CdZnP4(221) surface (C2221) by r²SCAN => surface energy σ 0.64 J/m2
Ge2N3H (P-3) by r²SCAN => E_form -0.17 eV per atom
Co7As (P-6m2), double counting: fixed, bands: r2scan, kelvin: 600 by r2SCAN+DMFT at 600 K with a fixed double counting, paramagnetic, with an assumed rate for phonons => electrical resistivity at 600 K from dynamical mean-field theory 59 μΩ cm, thermopower at 600 K from DMFT -1 μV/K
Cu3O4 (P4/mnc) by r2SCAN+U => largest site-resolved magnetic moment 0.58 μ_B, spontaneous magnetization 0.00 T, energetic preference for ferromagnetism over the lowest-lying alternative ordering -30 meV per magnetic atom
copper(I) perrhenate (Cmcm), temperature: 300 by Boltzmann equation in r2SCAN+U => r2SCAN+U BTE mode-averaged phonon linewidth normalized by frequency at 300 K 15.88 %
BeZrO3 (R-3c) by r²SCAN => E_form -3.29 eV per atom
Sr3Ti3O8 (Pmma) by r²SCAN => compression modulus 167 GPa
TiFe3Co8Al4 (Pm-3m) by r²SCAN => E_form -0.43 eV per atom
TiNb4N10 (P4/mmm) by r²SCAN => V/N 11.8 Å³ per atom
trisodium phosphide (Pmmn), temperature: 600, bands: hse06, doping: 21 by Boltzmann transport at a constant relaxation time (r2SCAN's bands fitted to HSE06's, with spin-orbit coupling) => power factor S²σ at optimal electron doping at 600 K for a relaxation time of 10 fs 3.8 μW/(cm K²), peak thermoelectric power factor (PF) for electrons along the most favorable axis at 600 K with a constant relaxation time of 10 fs 4.0 μW/(cm K²), best-to-worst-axis S²σ ratio at 600 K, at the electron concentration that maximises the best-axis S²σ 1.1, CRTA Seebeck coefficient α at a p-type doping level of 10²¹ cm⁻³ and 600 K 183 μV/K, inertial (conductivity) effective mass at 10²¹ holes/cm³ and 600 K 1.34 m_0, Fermi surface complexity factor at a hole concentration of 10²¹ cm⁻³ and 600 K 5.4
NaNi2O4 (Imma) by r2SCAN+U => compression modulus 142 GPa
CsRbIr2Ta2O12(112) surface (Imm2) by r²SCAN => surface energy σ 0.90 J/m2
HgBeSe2 (I-42d) by r²SCAN => ρ_calc 6.82 g/cm3, ΔE vs. competing phases 30 meV/atom, energy of cohesion 2.90 eV per atom
Pd3RuO8 (R-3m) by r²SCAN (remark: the magnetic order is undecided) => largest site-resolved magnetic moment 1.21 μ_B, spontaneous magnetization 0.15 T, energetic preference for ferromagnetism over the lowest-lying alternative ordering -1 meV per magnetic atom
CdHfS3 (R-3) by r2SCAN with the gap of HSE06, with independent particles => film extinction coefficient at 193 nm 1.28, film refractive index at 193 nm 2.43
Cu2GaAlO4 (P-3m1) by r²SCAN => calculated electronic band gap 1.72 eV; vs experiment: CuAl0.5Ga0.5O2 (alloy, R-3m): band gap 2.84 eV (optical absorption)
CsAsP2O7 (C2) by HSE06, on the structure from r2SCAN => optical dielectric constant ε_∞ calculated with HSE06 2.50
AlSbTe (Pnma), temperature: 300 by Boltzmann equation in r2SCAN => r2SCAN BTE lattice thermal conductivity at 300 K, averaged over x, y and z 6.16 W/m·K, r2SCAN BTE phonon thermal conductivity κ_ph in the direction of poorest heat conduction at 300 K 2.60 W/m·K, anisotropy factor κ_lat(max)/κ_lat(min) at T = 300 K from the BTE with the r2SCAN meta-GGA 4.47, r2SCAN Boltzmann-equation mean phonon linewidth relative to frequency at 300 K 0.60 %, fractional contribution of intermode tunnelling to κ_ph at T = 300 K from the phonon Boltzmann equation in r2SCAN 1.00 %
Ho2Pt (Pnma) by r²SCAN => Fermi velocity 2.71 10⁵ m/s
Mg2TaN3 (Cmc21) by r²SCAN => V/N 13.2 Å³ per atom
TiMoS4 (P-3m1), temperature: 300, bands: hse06, doping: 20 by r2SCAN's bands fitted to HSE06's (with spin-orbit coupling) => bandgap of the input band structure (HSE06 with spin-orbit coupling, negative if the bands overlap) -0.13 eV
Hf2Co (I4/mcm), no spin by r²SCAN => E_form -0.20 eV per atom
LiZrAlC2 (P2/m) by r2SCAN with spin-orbit coupling => signed inversion gap at the r2SCAN level (positive if normal, negative if inverted) -0.40 eV
Ba2PbTiO6(110) surface (Amm2) by r²SCAN => surface energy σ 1.06 J/m2